First-principles data

| formula | space group | system | functional | result | experiment |
|---|---|---|---|---|---|
| Tl2CdSe2 | I-42d | - | r2SCAN meta-GGA | ε∞ 10.40 | - |
| Nb2BaNa2O7 | I4/mmm | - | r2SCAN meta-GGA | volumetric mass density 4.88 g/cc; formation energy ΔEcp relative to the most competing phases 27 meV atom⁻¹; energy of cohesion 5.90 eV/atom | - |
| IrLi | P63/mmc | - | r2SCAN meta-GGA | volume 13.3 A^3/atom | IrLi (P-6m2): volume = 13.36 Å³/atom (diffraction) |
| ScLi3F6 | P321 | - | r2SCAN meta-GGA | total magnetic moment per atom 0.00 μ_B/atom | - |
| AlZnYbH | P4/nmm | - | DFT (PBE) | total magnetic moment per atom 0.00 μ_B/atom | - |
| Cu2HgI4 | I-4 | - | r²SCAN+D4 | formation enthalpy -0.25 eV/atom | - |
| Y2N | R-3m | - | r2SCAN meta-GGA | volume 21.2 A^3/atom | - |
| chalcopyrite SnZnP2 | - | - | HSE06 hybrid DFT | total magnetic moment per atom 0.00 μ_B/atom | - |
| Sr2BiVO6 | Cmc21 | - | r2SCAN meta-GGA | volume 16.5 A^3/atom | - |
| GeS2 | Pbam | - | r2SCAN meta-GGA | formation enthalpy -0.36 eV/atom | GeS2 (phase not stated): formation enthalpy = -125.4 kJ/mol (298 K) |
| ThCu6Sr5O12 | C2/m | - | r2SCAN meta-GGA | volume 13.2 A^3/atom | - |
| GaCuSi2As4 | Pc | - | r2SCAN meta-GGA | total magnetic moment per atom 0.00 μ_B/atom | - |
| MgLiH3 | R3 | - | r2SCAN meta-GGA | ε∞ 3.63; frequency of the lowest-lying optic mode at the zone centre -31 cm-1; ω_max(Γ) with LO–TO splitting 1514 cm-1 | - |
| KRbTe2 | P63/mmc | - | HSE06 hybrid DFT | theoretical Eg 1.46 eV | - |
| IrOsB2 | P-6m2 | - | DFT-LDA | TDDFT absorption depth at 30.4 nm 18.4 nm; TDDFT absorption depth at 58.4 nm 4.4 nm; 30.4 nm reflectivity calculated with time-dependent DFT 2.08 %; 58.4 nm reflectivity calculated with time-dependent DFT 42.1 % | - |
| B8S15 | Cm | - | r²SCAN with independent particles and HSE06's gap, at long wavelengths | static birefringence Δn (IPA) 0.448; zero-frequency IPA refractive index n(0) 1.80 | - |
| KZnP | P-6m2 | - | r²SCAN+rVV10 | formation enthalpy -0.57 eV/atom | - |
| Cd2SiO4 | Fddd | - | HSE06 hybrid DFT | theoretical smallest direct gap 3.32 eV | - |
| AlLa2 | I4/mcm | - | linear response in PBEsol | electron-phonon interaction constant λ 1.13 | - |
| Pd9SrSb2P3 | P63/mmc | - | r2SCAN meta-GGA | volume 18.5 A^3/atom | - |
| Ni2TlSe2 | I4/mmm | - | r²SCAN, from the optical spectrum | ħω_p (Drude) 2.67 eV | plasma energy = 4.51 eV (roughly, in the basal plane, with narrow and broad Drude terms together, at 300 K, by optical reflectance, on a single crystal) |
| chromatite (CrCaO4) | - | - | r²SCAN+rVV10 | volumetric mass density 3.22 g/cc; formation energy ΔEcp relative to the most competing phases -167 meV atom⁻¹; energy of cohesion 5.46 eV/atom | density = 3.142 g/cm³ (chromatite, X-ray density from cell) |
| PtPaP | P-6m2 | element: H | the filling of voids (a learned potential's choice of filling) | hydrogen uptake in atoms per formula unit 1 | - |
| Mg2SrBaSe4 | Cm | - | r²SCAN+rVV10 | volumetric mass density 4.36 g/cc; energy of cohesion 4.21 eV/atom | - |